crystal  symmetry  case  functional  remark  result  measured
H-phase Ti2CS  -  at 10 gigapascals  vdW-DF-cx  -  cell volume per atom 11.7 Å³ per atom  Ti2CS (P63/mmc) at ambient pressure: volume 12.49 Å³/atom (diffraction)
GeSi3  P3m1  ε = -1.5% along [0001], all other strain components zero  HSE06@PBE  -  calculated minimum direct band gap 1.211 eV  -
HfTaCN  P3m1  -  WC  -  density of electronic states g(E) within roughly 0.2 eV on either side of the Fermi level 0.194 states/eV per atom; ⟨vF⟩ 5.077 10⁵ m/s  -
LuBi2O4Cl  P4/mmm  -  revTPSS  doubtful: the result may have an error that comes from the set-up or the analysis  cell volume per atom 15.6 Å³ per atom  volume 16.18 Å³/atom (diffraction)